Benchmark for Cs2CuCl4 (Pnma)

Bulk modulus
- calculated, HSE06+D3: 15.4 GPa
- calculated, r2SCAN+D3: 15.5 GPa
- calculated, vdW-DF-cx: 13.2 GPa
- calculated, r2SCAN+D4: 14.9 GPa
- calculated, SCAN: 14.8 GPa
- calculated, rev-vdW-DF2: 15 GPa
- calculated, r2SCAN+U+rVV10: 16.8 GPa
- calculated, vdW-DF3-opt2: 16 GPa
- calculated, optB88-vdW: 16.3 GPa
- calculated, PBE+D3: 13.4 GPa
- calculated, r2SCAN: 13.8 GPa
- calculated, r2SCAN+rVV10, Reuss's bound at 300 K: 13.5 GPa
- calculated, LDA: 19.4 GPa
- calculated, r2SCAN0: 13.8 GPa
- expt.: 15 GPa

Volume
- calculated, optB88-vdW: 31.96 Å³/atom
- calculated, r2SCAN+D3: 32.07 Å³/atom
- calculated, vdW-DF-cx: 31.89 Å³/atom
- calculated, HSEsol: 32.09 Å³/atom
- calculated, PBEsol: 31.74 Å³/atom
- calculated, PBE: 35.19 Å³/atom
- calculated, AM05: 34.27 Å³/atom
- calculated, r2SCAN: 33.08 Å³/atom
- calculated, r2SCAN0: 33.13 Å³/atom
- calculated, HSE06: 34.68 Å³/atom
- calculated, LDA: 28.92 Å³/atom
- calculated, r2SCAN+U+rVV10: 31.61 Å³/atom
- calculated, rVV10: 31.76 Å³/atom
- calculated, PBE0: 34.58 Å³/atom
- expt.: 32.88 Å³/atom (diffraction)
- expt.: 32.86 Å³/atom (diffraction)